Simulation summary

When ordered NiGe0.5Si0.5 (Pmc21) (under biaxial strain of +0.5% in the (010) plane) is calculated with PBE, the volume per atom is 13.0 Å^3/atom.

We ran GFN1-xTB (tight binding) on cubic Ti2C (-3% biaxial strain parallel to (001), zero out-of-plane strain) and found that its strain energy is 34.65 meV/atom and its average in-plane stress (tensile positive) is -16.07 GPa.

When intermetallic Mn3FeNi12 (P4/mmm) (under biaxial strain of +1.5% in the (001) plane) is calculated with RPBE, the net spin moment is 1.20 μ_B/atom.

When intermetallic MgNiZn (Imma) (uniaxially strained by -1.5% along [100]) is calculated with PBEsol, the volume per atom is 13.9 Å^3/atom.

We ran SevenNet-0 (machine-learned potential) on Au3Bi2 (P-3m1) and found that its volume per atom is 25.0 Å^3/atom.

When a sheet of W2SnS5Se is calculated with r²SCAN+rVV10 (remark: doubtful), the ionisation energy is 5.81 eV.

When the zirconium tungsten tantalum silicide ZrW2TaSi4 (Pm) is calculated with SevenNet-l3i5 (machine-learned potential), the G_Hill is 62.28 GPa and the Young's modulus E in the Hill approximation is 169.8 GPa.

When Mg6SeTe5 (Cmmm) (+2.4% biaxial strain parallel to (001), zero out-of-plane strain) is calculated with r²SCAN, the softest optical mode frequency at q = 0 (negative if unstable) is -96.83 cm-1.

We ran EAM (force field) on η2-AlCu (C2/m) (+3% uniaxial strain along [001]) and found that its volume per atom is 13.6 Å^3/atom. In experiments on unstrained AlCu (C2/m), the volume is 14.03 Å³/atom (diffraction).

We ran HSE06@PBE on the barium tin hafnium oxide BaSnHf2O6 (P4/mmm) and found that its calculated minimum direct energy gap is 4.332 eV.

We ran vdW-DF-cx on TaNbO5 (Cmcm) and found that its conduction-band effective mass is 0.38 m0.

When TaNS (P21/c) is calculated with SevenNet-0 (machine-learned potential) (remark: without LO-TO splitting), the ω_max(Γ) is 632 cm-1.

We ran RPBE on LuFeO3 (P63cm) (-2.4% uniaxial strain along [0001]) and found that its net spin moment is 0.86 μ_B/atom. When unstrained LuFeO3 (orthoferrite, Pnma) is measured, the saturation moment per atom is 0.0108 μB (in a saturating field, weak ferromagnetic moment of canted antiferromagnet).

We ran LDA on In3GaSbP3 (R3m) (under biaxial strain of -1% in the (0001) plane) and found that its lattice constant a is 8.216 angstrom, its unit cell dimension c is 10.30 angstrom, its ρ is 5.200 g/cc, its mean distance to the closest neighbouring atom is 2.461 angstrom, its shortest Sb–X distance (X in the first shell) is 2.573 angstrom and its longest Sb bond length in the first coordination shell is 2.694 angstrom.

We ran MACE-MPA-0 (machine-learned potential) on the nickel indium carbide Ni9In3C (P4/mmm) and found that its formation enthalpy is -0.06 eV per atom.

We ran EAM (force field) on body-centered cubic Ag and found that its volume per atom is 17.7 Å^3/atom. Experimentally, Ag (Fm-3m) has a volume of 17.05 Å³/atom (293 K, diffraction).

We ran LDA on Co2NiSi6 (P-3m1) (+2.4% biaxial strain in the (11-20) plane) and found that its electronic DOS in a window of about ±0.2 eV centered on the Fermi energy is 0.267 states/eV per atom.

When hexagonal diamond Si (P63/mmc) (+4.5% biaxial strain parallel to (0001), zero out-of-plane strain) is calculated with PBEsol, the harmonic average of the effective mass of holes over crystal directions is 0.229 m0, the strain energy is 54.84 meV/atom and the average in-plane stress (tensile positive) is 8.857 GPa. As measured, unstrained Si (phase not stated) has a hole mass of 0.16 m_e (lowest hole mass).

We ran MACE-MPA-0+D3(BJ) (machine-learned potential) on ordered Hf0.75Ti0.25O2 (C222) (under biaxial strain of -1% in the (001) plane) and found that its volume per atom is 13.3 Å^3/atom.

We ran SevenNet-l3i5 (machine-learned potential) on the scandium silver copper chloride Sc2AgCuCl8 (P-4) (under biaxial strain of +1.5% in the (110) plane) and found that its strain energy is 0.276 meV/atom and its average in-plane stress (tensile positive) is 0.107 GPa.

We ran r²SCAN on HfTiIr2Si4 (Pm) (at 4.5 GPa) and found that its lattice constant a is 4.665 angstrom, its b-axis lattice constant is 3.836 angstrom, its unit cell dimension c is 6.416 angstrom, its ρ is 10.46 g/cc, its mean distance to the closest neighbouring atom is 2.403 angstrom and its shortest Hf–X distance (X in the first shell) is 2.447 angstrom.

When the indium scandium zinc oxide InScZnO4 (R3m) (uniaxially strained by +3% along [1-100]) is calculated with PBEsol, the conduction-band effective mass is 0.25 m0.

We ran PBE on ordered Sn0.2Si0.8 (Cm) and found that its volume per atom is 23.1 Å^3/atom.

When the lanthanum lutetium oxide LaLuO3 (C2/m) is calculated with PBE, the volume per atom is 14.6 Å^3/atom.